Computed values

CoPtNi2 (I-4m2, no. 119); MACE-MPA-0 (machine-learned potential); elastic stiffness c44: 133.3 GPa; Poisson's ratio (Voigt–Reuss–Hill average): 0.291; longitudinal sound velocity v_l (polycrystalline): 5.423 km/s; shear sound speed (polycrystalline): 2.945 km/s; Debye characteristic temperature from elastic data: 424.2 K
HfZr3MoC5 (R3m), B substituting for C (site 3 of 5), 1 in 15; r2SCAN; lattice constant a: 3.274 Å; cell length c: 40.11 Å; average distance from the dopant site to its 6 nearest neighbors: 2.374 Å; change in average atomic volume: 0.795 %
Ta2Se (P4/nmm), Cd substituting for Ta (13-fold site), 1 in 16; r2SCAN+rVV10+SOC; average DOS within approximately ±0.4 eV of the Fermi level: 0.420 states/eV per atom
UO3 (P2_12_12_1, no. 19), (100)-oriented surface, 5.2 Å film; HLE16; E_vac − E_VBM: 9.66 eV
Pt2Au (P-3m1, no. 164), (0001)-oriented surface, 13.9 Å film; HSE06; average DOS within approximately ±0.2 eV of the Fermi level: 0.717 states/eV per atom
SrAuZnSi2 (I-4m2), (100) surface, 4.3 Å film; N12; vacuum work function: 3.22 eV
Fe6Co5Ni (P-3m1); r2SCAN; calculated electronic band gap: 0.00 eV
AgZn2InTe4 (I-42m, no. 121), Pb substitutional on In (PbIn), 1 in 4; r2SCAN; substitutional energy: 1.13 eV
TiPt4Ni3Si8 (Pm, no. 6); HSE06; average DOS within approximately ±0.4 eV of the Fermi level: 0.290 states/eV per atom
YbCu2Si2 (I4/mmm, no. 139), (100)-oriented surface, 3.9 Å film; r2SCAN; calculated electronic band gap: 0.00 eV [experimental value: bulk YbCu2Si2 (I4/mmm): band gap 0 eV (a metal, no gap)]
Sc3ZnGa3Ge2 (P-62m); HSE06; average DOS within approximately ±0.2 eV of the Fermi level: 0.316 states/eV per atom
Ta6NbN7 (Amm2, no. 38); r2SCAN; lattice constant a: 2.884 Å; unit cell dimension b: 20.57 Å; cell length c: 5.090 Å
Na3Cu3P2Se4S4 (P1, no. 1); PBEsol; ΔH_f: -0.50 eV per atom
ScAlO3 perovskite (Pnma, no. 62), Te substitutional on Al (TeAl), 1 in 8; PBEsol; substitutional energy: 10.38 eV
CoCuO3 (R-3, no. 148), neutral Co vacancy (VCo), 40-atom cell, from the pure elements; MS-B86bl (remark: doubtful: it includes the strain energy of another functional's geometry); defect formation energy: 3.66 eV
NpAu2Si2 (I4/mmm), neutral Au-on-Si antisite, 25-atom cell, from the pure elements; r2SCAN (remark: doubtful: it includes the strain energy of another functional's geometry); defect formation energy: 0.21 eV